Computed values

DFT-PBEsol gives the (10-10) surface of wurtzite zinc telluride (space group P63mc) (thickness t = 3.7 Å) an EA of 3.2 eV. In the lab, ZnTe (F-43m) shows an electron affinity of 3.53 eV.